Task: estimate the an independent-particle absorption spectrum with spin-orbit coupling (r2SCAN, with HSE06's shift) result for W3P2Se6F6 (space group P321) (gap: HSE06, wavelength: 589, thickness: 500).
Answer: calculated absorption onset relative to the band gap with spin–orbit coupling 0.00 eV, refractive index at 589 nm including spin-orbit coupling 3.23 and birefringence Δn at 589 nm including spin-orbit coupling 1.293

Task: estimate the r2SCAN, of the electrons alone, at long wavelengths result for NaLuF4 (space group P21/c).
Answer: refractive index 1.419 and birefringence 0.025

Task: estimate the r2SCAN+rVV10 result for ZrP2S6 (space group P42/m).
Answer: formation enthalpy -0.80 eV per atom

Q: What does DFT (PBEsol) give for PuPt4Ge12 (space group Im-3)?
A: The average volume per atom is 18.6 Å³ per atom.

Task: estimate the DFT (r2SCAN) result for half-Heusler YPdBi (space group F-43m).
Answer: magnetic moment per atom 0.00 μ_B/atom

Q: What does DFT (r2SCAN) give for AcTeBr (space group P4/nmm)?
A: The mass density is 7.17 g cm⁻³, the energy relative to competing phases is 18 meV/atom and the cohesive energy (E_coh) is 4.51 eV per atom.

Q: What does r2SCAN+rVV10 give for SrRuP (space group P4/nmm)?
A: The formation enthalpy is -0.94 eV per atom.

Q: What does DFT (r2SCAN) give for BaLa2Ti3O10 (space group Cmcm)?
A: The mass density is 5.60 g cm⁻³, the energy relative to competing phases is 0 meV/atom and the cohesive energy (E_coh) is 6.84 eV per atom.

Q: What does DFT (r2SCAN) give for NbP3O10 (space group P1)?
A: The calculated direct gap Eg^dir is 4.27 eV.

Task: estimate the r2SCAN+rVV10 result for LaInI4 (space group Amm2).
Answer: minimum CB to CB+1 separation ΔE_min around the CBM 0.06 eV, smallest energy separation to the next band among states near the valence band maximum 1.35 eV, absolute CBM offset between spin channels 0.00 eV, depth of the highest opposite-spin valence state below the valence band maximum 0.00 eV and average in-plane mh* 0.36 m0

Task: estimate the DFT (r2SCAN) result for CuZn2AlS4 (space group I-42m).
Answer: average volume per atom 19.0 Å³ per atom

Task: estimate the r2SCAN+rVV10 result for ThCoBi (space group F-43m).
Answer: formation enthalpy -0.45 eV per atom

Q: What does DFT (r2SCAN) give for LiY2CBi (space group P4/mmm)?
A: The mass density is 6.33 g cm⁻³ and the density of states at the Fermi energy is 0.17 per eV per atom.

Task: estimate the a learned potential, Reuss's bound at 300 K, on a structure that the potential relaxed and DFT didn't result for MoCu2Al4 (space group I4/mmm).
Answer: bulk modulus in the Reuss approximation at 300 K computed with a machine-learned force field 122.2 GPa

Q: What does DFT (r2SCAN) give for SmZn2Ge2 (space group I4/mmm)?
A: The mass density is 7.47 g cm⁻³, the energy relative to competing phases is 71 meV/atom and the density of states at the Fermi energy is 0.35 per eV per atom.

Task: estimate the DFT (r2SCAN) result for Lu2AuN2 (space group I4/mmm).
Answer: formation enthalpy -1.43 eV per atom

Q: What does DFT (r2SCAN) give for CeNiGe (space group F-43m)?
A: The average volume per atom is 19.8 Å³ per atom.
As measured, CeNiGe (Pnma) has a volume of 18.83 Å³/atom (diffraction).

Task: estimate the hybrid DFT (HSE06) result for ZrSeS (space group P3m1).
Answer: calculated energy gap 1.32 eV
Experimentally, ZrSeS (P-3m1) has a band gap of 1.46 eV (single crystal, n-type, approximate).

Task: estimate the DFT (r2SCAN) result for NaTiO(PO4) (space group Cc).
Answer: mass density 3.35 g cm⁻³, energy relative to competing phases -16 meV/atom and cohesive energy (E_coh) 5.73 eV per atom

Task: estimate the hybrid DFT (HSE06) result for In2ZrCl6 (space group P-31m).
Answer: calculated energy gap 3.01 eV

Task: estimate the DFT (r2SCAN) result for CaPdCd2 (space group Cmcm).
Answer: average volume per atom 22.2 Å³ per atom

Task: estimate the DFT (r2SCAN) result for CsCo2As2 (space group I4/mmm).
Answer: calculated energy gap 0.00 eV

Q: What does DFT (r2SCAN) give for CuAu-type NaBi?
A: The average volume per atom is 28.2 Å³ per atom.

Q: What does DFT (r2SCAN) give for YAc2ScO6 (space group R3) (remark: without LO-TO splitting)?
A: The top zone-centre optical mode is 660 cm^-1.